According to r²SCANh, rock-salt thulium arsenide [Fm$\bar{3}$m] has a formation energy from the elements of -1.8 eV/atom. Experiment gives TmAs (Fm-3m) a formation enthalpy of -72.8 kcal/mol (NaCl structure). At the rev-vdW-DF2 level, orthorhombic bismuth selenoiodide [Pnma] shows a formation energy from the elements of -0.4 eV/atom. Experiment gives BiSeI (Pnma) a formation enthalpy of -0.3548 eV/atom (powder, 298 K, EMF of concentration cells). According to HSE06, orthorhombic nickel monoboride [Cmcm] has an a-axis lattice constant of 2.871 Å, a unit cell dimension b of 7.355 Å and a c lattice constant of 2.967 Å. As measured, it has a = 2.93 Å (oC8, on the paper's own axes). At the HSE06 with spin-orbit coupling level, monoclinic Ba$_2$B$_6$O$_9$(OH)$_4$ [P2$_1$] (single point on the r2SCAN geometry) shows a theoretical band gap of 7.2 eV.